When CaO2H2 [No. 164] is calculated with r2SCAN+D3, the E_f is -2.05 eV atom⁻¹. When it is measured, the formation enthalpy is -986.1 kJ/mol (298.15 K, assessed experimental reference value). We ran revPBE+D3 on monoclinic CaSi2O5 and found that its E_f is -2.88 eV atom⁻¹. In experiments on CaSi2O5 (P-1), the formation enthalpy is -2483 kJ/mol (by high-temperature oxide melt calorimetry). When CuSe3Br [Pmna] is calculated with vdW-DF2, the E_f is -0.17 eV atom⁻¹. We ran HSE06+D3 on Ti2GeC MAX phase and found that its E_f is -0.98 eV atom⁻¹. When Ni3Sn-type InSc3 is calculated with PBE+D3, the E_f is -0.33 eV atom⁻¹. When beryllium boride (Be4B) [No. 129] is calculated with B3LYP, the E_f is -0.06 eV atom⁻¹. In the lab, it shows a formation enthalpy of -18.8 kcal/mol (298 K). When ferroelectric TaLiO3 is calculated with vdW-DF-cx, the E_f is -2.80 eV atom⁻¹. In experiments on TaLiO3 (R3c), the formation enthalpy is -1419.2 kJ/mol (hexagonal, 298 K). When A15 GaV3 [No. 223] is calculated with r2SCAN+rVV10, the E_f is -0.25 eV atom⁻¹.